DFT results

- Cs2PtHfTe4 in P2/m: r²SCAN mass per unit volume 6.37 g/cm3, energy above the convex hull of competing phases 178 meV per atom, cohesive energy per atom 3.69 eV per atom
- TiHf₂O₆ in P2₁/c, no. 14, ion: Cu, by: interstitial, directions: 3: a search for hops corrected in HSE06 (with a learned potential, which alone relaxed some or all structures) (remark: here with no correction for the supercell's size) E_m (Cu_i, 3D, HSE06) 2.23 eV
- CuMg31V15WO72 in P3: r²SCAN net magnetic moment μ 0.0 μ_B/atom
- Ta₃Ru₂O₁₀ in P4₂/mnm, no. 136: r²SCAN (remark: the magnetic order is undecided) maximum atomic magnetic moment μ_max 0.31 μ_B, saturation magnetisation μ_0M_s 0.07 T, abs(P(E_F)) 100 %, energy of the lowest non-ferromagnetic order relative to the ferromagnetic state 1 meV per magnetic atom
- Cd₉Te₇Se₂ in F222, no. 22: r2SCAN+rVV10 volume 33 Å3/atom
- BeBi₂S₄ in P2₁/c, no. 14, (101̄) slab: r²SCAN surface energy γ 0.3 J m-2
- PdTeSe in P3m1, no. 156: r2SCAN+rVV10 exfoliation energy 40.7 meV/Å^2, E_exf (no vdW term) 19.6 meV/Å^2
- Ti₂Ge₂N in P6₃/mmc, no. 194, neutral vacant germanium site (Va_Ge), Ge-rich: r²SCAN E_form 0.5 eV
- MnV₂Zr₂HfGe₃ in Pmmn, no. 59: r²SCAN compression modulus 132 GPa
- Cs4MgAl6F24 in R-3m: r2SCAN+rVV10 net magnetic moment μ 0.0 μ_B/atom
- Al₂CdSiN₄ in Pmn2₁, no. 31: HSE volume 11 Å3/atom
- ordered Ba₀.₂₅Sr₀.₇₅TiO₃ in P4/mmm, no. 123: HSE calculated band gap with SOC 3.30 eV, mass per unit volume 5.42 g/cm3, energy above the convex hull of competing phases 4 meV per atom [experimental value: Ba0.25Sr0.75TiO3 (alloy, Pm-3m): band gap = 3.4 eV (film, UV-vis spectrophotometry)]
- MoAlO₃ in R3̄, no. 148: r2SCAN+U ΔE_f -2.6 eV per atom
- Zn₂Ir₂Ba in I4/mmm, no. 139: r²SCAN mass per unit volume 10.77 g/cm3, energy above the convex hull of competing phases 98 meV per atom, cohesive energy per atom 4.11 eV per atom, DOS at the Fermi level 0.20 per eV per atom
- VSbO₅ in P2₁2₁2₁, no. 19: r2SCAN+rVV10 ΔE_f -2.0 eV per atom
- IrRh₅Se₈ in P2/m, no. 10, (100) slab: r²SCAN surface energy γ 0.6 J m-2
- TcCeBa₂O₆ in Fm3̄m, no. 225: r2SCAN+U maximum atomic magnetic moment μ_max 1.63 μ_B, saturation magnetisation μ_0M_s 0.00 T, energy of the lowest non-ferromagnetic order relative to the ferromagnetic state -42 meV per magnetic atom
- ScTaC2 in Fd-3m: r²SCAN ΔE_f -0.8 eV per atom
- V₂Sr₃O₈ in R3̄m, no. 166: r2SCAN, of the electrons alone, at long wavelengths birefringence Δn 0.012, refractive index (RI) 1.895
- TiCaTeO₆ in P312, no. 149, (0001) slab: r²SCAN surface energy γ 0.9 J m-2
- Zr₆Tb₆N₁₁ in Cm, no. 8: r²SCAN compression modulus 195 GPa
- Cu₂AgO₄ in P2₁/c, no. 14: r²SCAN mass per unit volume 6.20 g/cm3, energy above the convex hull of competing phases 40 meV per atom, cohesive energy per atom 3.62 eV per atom, DOS at the Fermi level 0.31 per eV per atom
- Al₂ZnGeN₄ in I4̄, no. 82: HSE calculated smallest valence-to-conduction band separation at the same k-point 4.10 eV
- Mg13Al2O16 in R-3m: r2SCAN+U, scaled to measurement r²SCAN+U emission energy E_em of Mn²⁺ 1.84 eV
- AlLiSi₂As₄ in Pc, no. 7: derived from HSE06, and from the study of doping limits (r2SCAN, against HSE06's band edges) doping-limit window width 0.73 eV
- Au₃Ti₄N₂ in P6₃/mmc, no. 194: r²SCAN compression modulus 179 GPa
- Tc3Co in P63/mmc, (20-21) surface: r²SCAN surface energy γ 3.0 J m-2
- Ag47S24I in P2/m: r2SCANh mass per unit volume 6.51 g/cm3, energy above the convex hull of competing phases 18 meV per atom
- Rh₂Mg₃F₁₂ in P4̄2₁m, no. 113: r²SCAN mass per unit volume 4.27 g/cm3, energy above the convex hull of competing phases 32 meV per atom, cohesive energy per atom 4.41 eV per atom
- ordered CsK₀.₇₅Na₀.₂₅WS₄ in P1, no. 1: HSE06+D3 ΔE_f -1.0 eV per atom
- Mg₂Ca₇Sb₂Te₆ in P3̄m1, no. 164: r2SCAN+rVV10 G 28 GPa, modulus of elasticity 69 GPa
- AgLi₂As in Cmcm, no. 63: HSE06 with spin-orbit coupling calculated E_g 0.5 eV